Simulation summary

| formula | space group | case | functional | remark | energy of formation [eV per atom] | measured |
|---|---|---|---|---|---|---|
| HfZrAg | P4/mmm | - | r2SCAN | - | -0.11 | - |
| InSnCu2 | P-3m1 | P-3m1 order with 75% unlike pairs | HSE06 | doubtful: it includes the strain energy of another functional's geometry | -0.01 | - |
| RbBrI₆ | R3̄m | - | PBEsol | - | -0.65 | - |
| Ba₆Zn₂HgIn₃ | Immm | - | PET-OMat-S (machine-learned potential) | - | -0.35 | - |
| BaSc₂HfO₆ | P4/mmm | - | r2SCAN | - | -3.16 | - |
| MgIn₂Se₄ (magnesium indium selenide) | I4̄ | - | PBEsol | - | -0.71 | - |
| Ni₃PdSn₃ | Cm | - | HSE06 | doubtful: it includes the strain energy of another functional's geometry | -0.23 | - |
| Ti2MnRh2CoAl2 | P-4m2 | - | r2SCAN | doubtful: it includes the strain energy of another functional's geometry | -0.75 | - |
| Ti₃S₃Se₂Te | P3m1 | - | rev-vdW-DF2 | - | -1.10 | - |
| CrB₂ (chromium diboride) | R3̄m | - | PET-OMat-S (machine-learned potential) | - | -0.41 | CrB2 (hexagonal, P6/mmm): formation enthalpy = -30 kcal/mol, or -0.434 eV/atom |
| BeCd₆Se₇ | R3 | - | optPBE-vdW | - | -0.63 | - |
| ZrMo₃Se₂Te₆ | P3m1 | - | r²SCAN+rVV10 | - | -0.53 | - |
| Cs₂AgGeBr₅Cl | I4mm | - | PBEsol | - | -1.21 | - |
| KTlCdSnS₄ | I222 | - | PBEsol | - | -0.65 | - |
| TiRu₆Ge₆ | P6/mmm | - | HSE06 | doubtful: it includes the strain energy of another functional's geometry | -0.28 | - |
| LiAgPb2S3 | Cm | - | r2SCAN | - | -0.71 | - |
| Nb2MoWSe10 | P-4m2 | - | r2SCAN | - | -0.30 | - |
| Co₄Pt₅Zn | P4/mmm | - | HSE06 | doubtful: it includes the strain energy of another functional's geometry | -0.47 | - |
| UNi₂Si₂ | P4/nmm | - | HSE06 | not the ground state; doubtful: it includes the strain energy of another functional's geometry | -0.83 | - |
| LiFeF₆ | R3̄ | - | PBEsol | - | -2.03 | - |
| ilmenite-type lithium metaniobate | - | - | vdW-DF-C09 | - | -2.77 | LiNbO3 (rhombohedral, R3c): formation enthalpy = -1342 kJ/mol (powder, 298 K, oxide melt solution calorimetry with thermochemical cycle) |
| ErPtO₂ | R3̄m | - | TM | doubtful: it includes the strain energy of another functional's geometry | -2.00 | - |
| ZnScAlSeTe₃ | P1 | - | MACE-MPA-0 (machine-learned potential) | - | -0.72 | - |
| Rb₂HfClBr₅ | I4mm | - | PBEsol | - | -1.83 | - |
| Sc4ZrCd5 | P4/mmm | - | HSE06 | - | -0.28 | - |
| Zr₄RhGa | P4/mcc | - | PET-OMat-S (machine-learned potential) | - | -0.51 | - |
| Y3Sc3Ta2O14 | C2 | - | MACE-MPA-0 (machine-learned potential) | - | -3.49 | - |
| Tl₂GeClBr₅ | I4mm | - | HSE06 | - | -0.82 | - |
| RuPtRhAl | F-43m | - | RPA@r²SCAN | doubtful: it includes the strain energy of another functional's geometry | -0.25 | - |
| Ba₄BiO₆ | R3̄c | - | r2SCAN | - | -2.38 | - |
| LaCo₄Si | Cmmm | - | r2SCAN | doubtful: it includes the strain energy of another functional's geometry | -0.14 | - |
| CuMoSe₃Te | Pm | - | HSE06 | doubtful: it includes the strain energy of another functional's geometry | -0.08 | - |